Computed values

## germanium dioxide (GeO2) (space group P-3m1, no. 164)
r2SCAN+U+rVV10 results
formation energy: -1.7 eV per atom
observed: GeO2 (P3121): formation enthalpy = -550 kJ/mol (298 K, thermochemical tables)

## silver selenide (Ag2Se) (space group Pnma, no. 62)
r2SCAN+rVV10 results
shear modulus: 16 GPa
Young's modulus: 46 GPa

## Rh2Si (space group Pnma, no. 62)
DFT (r2SCAN) results
density: 9.86 g/cm³
energy above competing phases: -33 meV/atom
cohesive energy: 5.93 eV/atom
states at Fermi level: 0.75 per eV per atom
observed: density = 9.9 g/cm³ (α-Co2Si type)

## LaPd2Ge2 (space group P4/nmm, no. 129), ISPIN = 1
DFT (r2SCAN) results
density: 8.46 g/cm³
cohesive energy: 4.86 eV/atom
states at Fermi level: 0.528 per eV per atom

## Cs2LiScCl6 (space group R-3m)
DFT-PBE results
magnetic moment: 0.0 μB per atom

## Sc4AsP2 (space group I-42d, no. 122)
DFT (r2SCAN) results
density: 4.10 g/cm³
energy above competing phases: 54 meV/atom
cohesive energy: 5.10 eV/atom
states at Fermi level: 0.90 per eV per atom

## LaPtAuSn (space group F-43m)
DFT-PBE results
volume: 23 Å³ per atom

## LaYMn2O6 (space group R3, no. 146)
r2SCAN+U results
density: 6.10 g/cm³
energy above competing phases: 46 meV/atom

## RbTaS3 (space group Cmc21, no. 36)
hybrid DFT (HSE06) results
calculated least direct gap: 0.90 eV

## NaSrLuCl6 (space group P-31c)
DFT-PBE results
calculated band gap: 5.4 eV

## (PCl3)(POCl3) (space group P-1, no. 2)
r2SCAN+rVV10 results
calculated least direct gap: 3.97 eV

## AcVO4 (space group I41/amd, no. 141), temperature: 1200
PET-MAD corrected by r2SCAN results
difference between the largest and the smallest expansion along the cell's axes, from 300 K to 1200 K, in dynamics under a potential corrected by DFT: 8.9 10⁻⁶/K
size of the mean linear thermal expansion from 300 to 1200 K: 3.4 10⁻⁶/K

## Pd3Si (space group Pnma, no. 62)
DFT-PBE results
formation energy: -0.6 eV per atom
observed: formation enthalpy = -253 kJ/mol (298 K)

## LaAuO (space group R-3m)
r2SCAN+rVV10 results
magnetic moment: 0.0 μB per atom

## PdPtF6 (space group P-31c, no. 163)
DFT-PBE results
largest atomic moment: 1.22 μB
magnetisation: 0.00 T
lead of parallel spins over the best other order: -47 meV per magnetic atom
observed: PdPtF6 (LiSbF6 type, R-3): saturation moment per atom = 0.212 μB (4.2 K, magnetization vs 1/H)

## ScNi3Zn2 (space group P6/mmm, no. 191)
DFT-PBE results
volume: 14 Å³ per atom